Calculations on NaTiNBr (R3m) with DFT (PBEsol) yield an a of 3.305 Å, a lattice constant c of 20.04 Å, a mass density of 4.328 g/cm3, a nearest-neighbor distance averaged over all atoms of 2.354 Å, a d_min(Na–first shell) of 2.571 Å and a longest Na bond length in the first coordination shell of 2.571 Å.

With DFT (PBEsol), we obtain for NiS (Fm-3m, No. 225) an a of 4.656 Å, a mass density of 5.972 g/cm3, a nearest-neighbor distance averaged over all atoms of 2.328 Å, a d_min(Ni–first shell) of 2.328 Å and a longest Ni bond length in the first coordination shell of 2.328 Å. In experiments on NiS (millerite, R3m), the density is 5.3 g/cm³.

Calculations on Bi2RuFeO6 (R3, No. 146) (-1% (0001) biaxial strain) with DFT (PBEsol) yield an a of 5.562 Å, a lattice constant c of 13.54 Å, a mass density of 9.211 g/cm3, a nearest-neighbor distance averaged over all atoms of 2.061 Å, a d_min(Fe–first shell) of 1.963 Å and a longest Fe bond length in the first coordination shell of 2.103 Å.

Calculations on 4H-Ge with DFT (PBEsol) yield an a of 4.004 Å, a lattice constant c of 13.13 Å, a mass density of 5.293 g/cm3, a nearest-neighbor distance averaged over all atoms of 2.451 Å and a shortest Ge–X distance (X any atom) of 2.448 Å. Experiment gives it a = 3.99, c = 13.107 Å (4-layer polytype, powder X-ray diffraction refinement). Experiment gives Ge (cubic, Fd-3m) a density of 5.33 g/cm³ (298 K).